r2SCAN run on Ba4InNbO8 (space group Cmmm) finished: hole polaron mass = 6.5 m_e
r²SCAN+rVV10 with HSE06 band edges run on tetragonal MgGeAs2(110)/orthorhombic TlI(111) (remark: this method missed its lab check) finished: conduction offset (film less substrate) = 0.34 eV
r²SCAN shifted to the HSE06 gap run on NaCu2(SeO4)2(OH)2 (space group C2/m) finished: theoretical onset above band gap = 0.21 eV, efficiency of an ideal solar cell 0.5 μm thick by direct absorption = 11.5 %
r2SCAN run on Ti4IrZn (space group P4/mmm) finished: field gradient Vzz (Ir) = -11.5 ×10²¹ V/m², field gradient's asymmetry (Ir) = 0.00, quadrupole coupling size (Ir) = 226 MHz, highest NQR line (Ir) = 113 MHz
r²SCAN+U run on EuIn2As2 (space group P63/mmc) finished: Curie Weiss temperature = 17 K [expt.: Curie-Weiss temperature = 18.6 K (a mean over directions, from a Curie–Weiss fit to susceptibility, on a single crystal)]
r²SCAN with HSE06 band edges run on BiSnSbO6 (space group P-31c), Si-for-Sb substitution, Δμ at the growth limit of lowest defect ΔHf (remark: further charges may be stable) finished: formation energy with Fermi level in mid gap = 1.28 eV
r²SCAN+SOC run on CrSe2 (space group R3m) finished: magnetic anisotropy constant = -1.44 MJ/m³, magnetic anisotropy energy = -0.55 meV per magnetic atom
r²SCAN+SOC run on Nb2Ru3Si2 (space group R3m) (remark: The undoped crystal's own electrons and holes change the coefficient by 10 μV/K or more up to 10¹⁸ per cm³ at 300 K, up to 10²⁰ at 600 K and up to 10²⁰ at 900 K, and the second set's often at heavier doping and lower temperature too. Those values, of which some even have their sign reversed, hang on the gap, and on giving electrons and holes the same relaxation time. HSE06 gives these bands a gap of 0.65 eV) finished: undoped conductivity over relaxation time (a, 600 K) = 1.0 ×10¹⁸ per Ω m s
r²SCAN+SOC run on Mg2Rh5GaB2 (space group P4/mbm) (remark: The undoped crystal's own electrons and holes change the coefficient by 10 μV/K or more up to 10²¹ per cm³ at 300 K, up to 10²¹ at 600 K and up to 10²¹ at 900 K, and the second set's often at heavier doping and lower temperature too. Those values hang on the overlap, and on giving electrons and holes the same relaxation time. r2SCAN can close a real gap) finished: undoped Seebeck coefficient (a, 300 K) = 5 μV/K, undoped Seebeck coefficient (a, 600 K) = 9 μV/K
r2SCAN run on Cr3Rh3Ir2 (space group Immm) finished: field gradient Vzz (Ir) = 11.4 ×10²¹ V/m², field gradient's asymmetry (Ir) = 0.04, quadrupole coupling size (Ir) = 224 MHz, highest NQR line (Ir) = 112 MHz
r²SCAN+SOC run on Ba2Cd2As3 (space group C2/m) (remark: The undoped crystal's own electrons and holes change the coefficient by 10 μV/K or more up to 10¹⁹ per cm³ at 600 K and up to 10¹⁹ at 900 K, and the second set's often at heavier doping and lower temperature too. Those values hang on the gap, and on giving electrons and holes the same relaxation time. r2SCAN usually makes a gap too narrow. HSE06 gives these bands a gap of 0.65 eV) finished: undoped Seebeck coefficient (300 K) = -88 μV/K
r²SCAN with HSE06's shift run on amorphous Ga19S81 finished: theoretical Tauc gap = 2.432 eV
r²SCAN+rVV10 with HSE06 band edges run on GaSe(0001) [P63/mmc]/cubic CsPbF3(110) (remark: this method missed its lab check) finished: conduction offset (film less substrate) = -1.42 eV
OFR2 run on cubic Laves phase MgCu2 finished: elastic constant C33 = 150 GPa, elastic constant C44 = 50.7 GPa, elastic constant C66 = 50.7 GPa [expt.: C44 = 42.3 GPa]
r²SCAN shifted to the HSE06 gap run on Li4SnRuO6 (space group C2) finished: direct absorption at 589 nm = 4.2 per μm
r2SCAN run on La6Ag2Au (space group P-3m1), gold-197 Mössbauer spectra finished: quadrupole splitting (Au) = 1.36 mm/s, field gradient Vzz (Au) = 12.8 ×10²¹ V/m², field gradient's asymmetry (Au) = 0.00